| crystal | symmetry | system | observed | theory | remark | result |
|---|---|---|---|---|---|---|
| (100) theta-alumina surface | - | 11.6 Å film | - | DFT-PBE | - | IP 6.9 eV |
| (11-20) AlGaN2 surface | R-3m, No. 166 | 4.4 Å film | - | DFT-PBEsol | - | avg. NN distance rNN 2.013 angstrom; vertical distance between the film's topmost and bottommost nuclei 2.929 angstrom; shortest interatomic distance 1.971 angstrom |
| orthorhombic perovskite barium titanate | - | neutral interstitial O (O_i), 30-atom cell | undoped BaTiO3 (perovskite, P4mm): band gap = 3.3 eV (approximate) | HSE03 | - | computed maximum gap around the Fermi energy 3.542 eV; computed occupied-unoccupied gap 3.542 eV |
| silicon carbide (SiC) | R3m, No. 160 | Ga atom occupying a Si lattice site (Ga_Si), under -1% of biaxial strain in the (111) plane, 1 in 16 | - | PBE+D3(BJ) | doubtful: it includes the strain energy of another functional's geometry | substitution energy E_sub 2.7 eV |
| (100) SSeSn2 surface | Pmn21, No. 31 | 4.1 Å film | - | DFT-PBEsol | doubtful: it includes the strain energy of another functional's geometry | E_surf 0.3 J m-2 |
| CGeSiSn | P3m1, No. 156 | neutral Si on the Ge site (Si_Ge), 36-atom cell, from the pure elements | - | PET-OMAD-S (machine-learned potential) | - | formation enthalpy 0.0 eV |
| C5NbTa2W3 | P1, No. 1 | - | - | DFT-r2SCAN | - | volume 12 A^3/atom |
| AlNZr2 MAX phase | - | neutral missing Al atom (v_Al), 32-atom cell, from the pure elements | - | DFT-PBE | - | formation enthalpy 2.9 eV |
| CNTi2 | R-3m, No. 166 | Se atom occupying a N lattice site (Se_N), 25% Se | - | DFT (LDA) | - | density of states N(E) averaged over approximately EF ± 0.4 eV 0.371 states/eV per atom |
| CaCu5-type Cu5La | - | neutral interstitial Cu (Cu_i), 36-atom cell, La-rich | - | PET-OMAD-S (machine-learned potential) | - | formation enthalpy 0.7 eV |
| (010) O5TaV surface | P21/m, No. 11 | 7.5 Å film | - | vdW-DF2 | - | computed electronic band gap 1.6 eV |
| (010) NiPdSi2 surface | Pmc21, No. 26 | 5.9 Å film | - | DFT-PBEsol | - | WF 4.2 eV |
| (11-20) wurtzite gallium arsenide surface | P63mc, No. 186 | 4.0 Å film | GaAs (F-43m): ionisation energy = 5.4 eV | DFT-PBEsol | - | IP 5.5 eV |
| BiSSbTe2 | - | freestanding sheet | - | DFT-PBE | - | electron affinity (EA) 4.4 eV |
| AgH2LiPt | C2/c, No. 15 | - | - | SCAN | - | density of states N(E) averaged over approximately EF ± 0.4 eV 0.094 states/eV per atom |
| Ir2Pd | I4/mmm, No. 139 | In atom occupying a Pd lattice site (In_Pd), under -0.8% of biaxial strain in the (001) plane, 20% In | - | WC | - | density of states N(E) averaged over approximately EF ± 0.4 eV 1.079 states/eV per atom |
| (11-20) Al2As3Ga3Sb2 surface | R3m, No. 160 | 8.3 Å film | - | DFT-PBEsol | - | electron affinity (EA) 4.2 eV |
| (11-20) AlGa3N4 surface | P3m1, No. 156 | 4.8 Å film | - | PET-OMAD-S (machine-learned potential) | - | E_surf 2.0 J m-2 |
| Hf2TiC3 | I4/mmm | - | - | rev-vdW-DF2 | - | density of states N(E) averaged over approximately EF ± 0.2 eV 0.140 states/eV per atom |
| (10-10) Fe2P-type GePt2 surface | - | 17.6 Å film | - | PET-OMAD-S (machine-learned potential) | - | E_surf 1.5 J m-2 |
| SnGeSe4 | C2/m | sheet, 2 layers | - | PBE+D3(BJ) | - | cleaving energy 0.4 J m-2 |
| KMgBi | - | (100) film, about 7 Å thick (on the ordered crystal's own axes), with Tl for the outermost K | - | DFT-PBEsol | - | electron affinity (EA) 4.2 eV |
| B2 nickel monoaluminide | - | Ga atom occupying an Al lattice site (Ga_Al), 25% Ga | - | DFT-r2SCAN | - | a 2.865 angstrom; doped-site bond distance d_avg, averaged over the 8 nearest neighbours 2.481 angstrom; per-atom volume change ΔV/V0 0.377 % |
| (010) As2GaIn surface | Cm, No. 8 | 10.4 Å film | Ga0.5In0.5As (alloy, F-43m): band gap = 0.72 eV (polycrystal, 300 K, direct, n = 5e16 to 2.5e18 cm-3, photoconductivity) | DFT-PBE | - | computed smallest valence-to-conduction band gap at the same k-point 0.972 eV |
| Pd4S | P-421c | (100) surface, 5.1 Å film | - | DFT (LDA) | - | avg. NN distance rNN 2.259 angstrom; vertical distance between the film's topmost and bottommost nuclei 4.234 angstrom; shortest interatomic distance 2.247 angstrom |
| γ-silicon nitride | Fd-3m, No. 227 | C atom occupying a N lattice site (C_N), 3.12% C | - | WC | - | net magnetic moment of the simulation cell (spin only) 1 μ_B; maximum site-projected spin moment 0.268 μ_B |
| AuLuSn | F-43m, No. 216 | - | - | vdW-DF-C09 | - | density of states N(E) averaged over approximately EF ± 0.2 eV 0.080 states/eV per atom |
| Pd4Se7Te | R3, No. 146 | - | - | DFT-r2SCAN | - | density of states N(E) averaged over approximately EF ± 0.4 eV 0.536 states/eV per atom; E_mix (ref. PdTe2 and PdSe2, both Pa-3) 5.546 meV/atom |
| GdPtBi | F-43m | - | ordered moment = 7.6 μB (half-Heusler (MgAgAs type), for Gd, 0 K, neutron powder diffraction) | DFT-PBE | - | maximum site-projected spin moment 6.951 μ_B |
| Zr2Rh | I4/mcm | (101) surface, 4.2 Å film | - | DFT-PBEsol | - | WF 3.7 eV |
| tetragonal hafnium oxide | - | - | HfO2 (P21/c): volume = 11.53 Å³/atom (diffraction) | PW91 | - | volume 11 A^3/atom |
| titanium (Ti) | - | (11-20)-oriented slab, about 9 Å thick, with Al for the outermost Ti | - | DFT-PBE | - | WF 4.3 eV |